Experimentally, ZnSnO3 (R-3) has a band gap of 3.7 eV (powder, optical absorption). ilmenite zinc metastannate was studied in HSE06, where its computed E_gap equals 3.20 eV.
Y3BiO4Se2 [Amm2, No. 38] ((010) in-plane biaxial strain of +0.5%) was studied in revPBE (remark: doubtful: the k-points may have missed a band edge, or a crossing of bands), where its computed E_gap equals 1.78 eV.
ordered Sn0.2Si0.8C [P3m1, No. 156] was studied in LDA, where its computed E_gap equals 0.96 eV.
Within GGA-PBE, TiSiO4 [Cmmm] (+1% uniaxial strain along [001]) is found to have a computed E_gap of 1.06 eV.
As measured, SiO2 (α-quartz, P3121) has a band gap of 8.9 eV. Within r²SCAN, SiO2 [P6222] is found to have a computed E_gap of 6.14 eV.
Within GGA-PBE, RuCoAl2 [P4/mmm, No. 123] (at 3 GPa) is found to have a computed E_gap of 0.00 eV.
In experiments on unstrained BN (hexagonal, P63/mmc), the band gap is 5.96 eV (quasi-direct). Within GW (G₀W₀@PBE), w-BN [P63mc] (+1.5% biaxial strain in the (10-10) plane, other dimensions held) is found to have a computed E_gap of 6.77 eV.
As measured, Ba0.5Sr0.5TiO3 (alloy, Pm-3m) has an optical gap of 3.96 eV (film). ordered Ba0.5Sr0.5TiO3 [Fm-3m, No. 225] (-3% strain applied along the [111] axis) was studied in mBJ, where its computed E_gap equals 2.68 eV.